Computed values

Calculations on AcHICl in R3m with HSE yield a calculated least direct gap of 4.94 eV, a calculated band gap with spin-orbit coupling of 4.56 eV and a calculated least direct gap with spin-orbit coupling of 4.63 eV. With r²SCAN+rVV10, we obtain for Li3TeO4H in P21/m a bulk modulus of 35 GPa. Calculations on Tl2MnCl6 in Fm-3m with r²SCAN+U+rVV10 yield a mean Bader basin volume (Tl) of 28.4 Å³, a mean Bader basin volume (Mn) of 8.2 Å³ and a mean Bader basin volume (Cl) of 26.3 Å³. With r²SCAN, we obtain for In3Mn2Hf3 in P-62m an energy of formation of -0.2 eV per atom. Calculations on CsLaTe3O8 in P-1 with r²SCAN yield a mean Bader basin volume (Cs) of 36.8 Å³, a mean Bader basin volume (La) of 19.0 Å³, a mean Bader basin volume (Te) of 17.8 Å³ and a mean Bader basin volume (O) of 16.4 Å³. With r²SCAN+rVV10, we obtain for CH3Cl3Sn in Pnma a volume of 19 Å³ per atom. Measurements on it find a volume of 20.38 Å³/atom (293 K, diffraction). With r²SCAN, we obtain for NiMoHf2 in P4/mmm an interband ε2 (3 eV) of 16 and an interband ε2 (5 eV) of 15. With r²SCAN, we obtain for In4Pt2Y5 in Pbam a mean Bader basin volume (Y) of 16.8 Å³, a mean Bader basin volume (Pt) of 28.9 Å³ and a mean Bader basin volume (In) of 31.7 Å³.